| Crystal | Space group | Case | Method | Remark | Result | observed |
|---|---|---|---|---|---|---|
| Rh$_4$PtIr$_3$ | R$\bar{3}$m, #166 | - | DFT-HSE06 | - | average DOS within approximately ±0.4 eV of the Fermi level 0.948 states/eV per atom; G$_H$ 185.5 GPa; VRH Young's modulus 469.2 GPa; c$_{11}$ 603.5 GPa; c$_{12}$ 213.7 GPa; c$_{13}$ 184.3 GPa | - |
| LiNCO | Cmcm, #63 | - | G0W0+BSE | - | ground-state direct-exciton binding energy 3.054 eV; lowest bright exciton energy 6.709 eV; 589 nm refractive index with excitonic contributions included 1.694 | - |
| HgCs$_2$GeSe$_4$ | I$\bar{4}$2m, #121 | -3.6% axial strain along [110] at fixed cross-section | DFT-HSE06 | - | calculated E$_g$ 2.51 eV | - |
| In$_2$ScN$_3$ | P3m1, #156 | (0001) in-plane biaxial strain of -1% | DD-RSH-CAM | - | calculated E$_g$ 1.60 eV | - |
| Au$_5$Pd$_3$Pt$_4$ | Cm, #8 | - | DFT-PBEsol | - | formation energy from the elements -0.03 eV/atom | - |
| A15 Cr$_3$Ge | - | (001) in-plane biaxial strain of -1% | DFT-PBEsol | - | average DOS within approximately ±0.2 eV of the Fermi level 0.737 states/eV per atom; ΔE vs. the undeformed cell 3.932 meV/atom; direction-averaged in-plane stress σ$_{ip}$ (positive for tension) -5.582 GPa | - |
| BeRbSb | P$\bar{6}$m2, #187 | fixed KBeSb cell | HSEsol | - | calculated E$_g$ (direct) 1.882 eV | - |
| Mg$_3$BeTe$_3$S | Cm, #8 | - | DFT-r2SCAN | - | atomic volume 27.7 A^3/atom | - |
| delta′-niobium mononitride | P6$_3$/mmc, #194 | (11$\bar{2}$0) in-plane biaxial strain of +0.5% | DFT-PBEsol | without LO-TO splitting | top zone-centre optical mode 652 cm-1 | - |
| EuOH | R$\bar{3}$m, #166 | - | r2SCANh | - | net magnetization 2.00 μB/atom | - |
| NaTe | Pbam | - | DFT-r2SCAN | - | crystal density 4.324 g/cm³; ⟨d$_{NN}$⟩ 3.055 Å; length of lattice vector a 4.824 Å; b 10.82 Å; lattice parameter c 4.430 Å; average distance from the Na site to its 11 nearest neighbors 3.422 Å | - |
| SnPbS$_2$ | R$\bar{3}$m, #166 | (0001) in-plane biaxial strain of +0.5% | DFT-r2SCAN | without LO-TO splitting | top zone-centre optical mode 228 cm-1 | - |
| PtIrMo$_4$Nb$_2$ | Pm, #6 | - | PET-OMAD-S (machine-learned potential) | - | formation energy from the elements -0.22 eV/atom | - |
| Sn5S4Te | C2/m | - | DFT-HSE06 | - | formation energy from the elements -0.32 eV/atom | - |
| ZnYLaCa | I4/mmm, #139 | - | PET-OMat-S (machine-learned potential) | - | atomic volume 32.0 A^3/atom | - |
| HgCd$_4$SeTe$_4$ | I$\bar{4}$m2, #119 | - | HISS | - | minimum optical phonon frequency ω$_{min}$ at the Γ point (imaginary modes negative) 26.38 cm-1 | - |
| Ru$_2$BaSb$_2$ | I4/mmm, #139 | - | DFT-HSE06 | - | atomic volume 23.9 A^3/atom | - |
| 8H-SiC | P63mc | at 2 GPa | MEAM (force field) | - | atomic volume 10.3 A^3/atom | SiC (8-layer polytype, P63mc) at ambient pressure: volume = 10.34 Å³/atom (diffraction) |
| ordered Ga$_{0.625}$In$_{0.375}$P | P3m1, #156 | - | DFT-r2SCAN | - | calculated E$_g$ 1.04 eV | - |
| Al$_2$CuNi | P4/mmm, #123 | - | PET-OMat-S (machine-learned potential) | without LO-TO splitting | top zone-centre optical mode 337 cm-1 | - |
| Al$_2$InAsPSb | C2, #5 | - | DFT-PBEsol | doubtful | reciprocal of the direction-averaged inverse hole effective mass 0.161 m_e | - |
| ordered Ga$_{0.5}$Al$_{0.5}$Sb | R3m, #160 | under biaxial strain of +2.4% in the (0001) plane, other dimensions fixed | DFT (LDA) | - | calculated E$_g$ 0.00 eV | - |
| Pb$_2$AlDyMg | P3m1, #156 | - | DFT-HSE06 | - | average DOS within approximately ±0.2 eV of the Fermi level 0.799 states/eV per atom; degree of spin polarisation around E$_F$ -69.83 %; largest on-site spin moment 4.401 μ_B | - |
| GeSi$_2$C$_2$Sn | P3m1, #156 | under +3.6% shear between [1$\bar{1}$00] and [11$\bar{2}$0] | DFT (LDA) | - | average DOS within approximately ±0.2 eV of the Fermi level 0.143 states/eV per atom | - |
| SrCs$_2$Cl$_4$ | I4/mmm, #139 | fixed Cs$_2$CaCl$_4$ cell | HLE16 | - | calculated E$_g$ 6.93 eV | - |
| Fr2CuCl5 | P4/mmm | - | DFT-HSE06 | - | net magnetization 0.14 μB/atom | - |
| AlYMgGe$_2$ | P3m1, #156 | - | DFT-r2SCAN | - | atomic volume 21.8 A^3/atom | - |
| InNaCs$_2$I$_4$ | P2/m, #10 | (001) in-plane biaxial strain of +1% | DFT-PBEsol | - | minimum optical phonon frequency ω$_{min}$ at the Γ point (imaginary modes negative) 18.16 cm-1; average electronic part of the relative permittivity 3.770; direction-averaged n(0) 1.942 | - |
| TaScMg$_2$O$_6$ | R3, #146 | (0001) in-plane biaxial strain of +1.5% | DFT-HSE06 | - | calculated E$_g$ 6.11 eV | - |
| Ni$_2$CuMgC | P4/mmm, #123 | - | DFT-PBEsol | - | c$_{33}$ 317.3 GPa; c$_{44}$ 48.62 GPa; ν (Hill average) 0.318; v$_L$ (polycrystal) 6.505 km/s; shear sound speed (polycrystalline) 3.362 km/s; θ$_D$ from elastic constants 502.9 K | - |
| HfMoZrCN2 | Cmcm | at 8 GPa | DFT-r2SCAN | - | length of lattice vector a 4.486 Å; b 13.44 Å; lattice parameter c 4.469 Å; crystal density 10.00 g/cm³; ⟨d$_{NN}$⟩ 2.195 Å; distance from nitrogen to the closest atom in its first coordination shell 2.204 Å | - |
| KNaTeBr6 | P312 | - | r2SCAN+D3(BJ)-ATM | - | average electronic part of the relative permittivity 3.457; direction-averaged n(0) 1.859; double refraction (n$_e$ − n$_o$) -0.052 | - |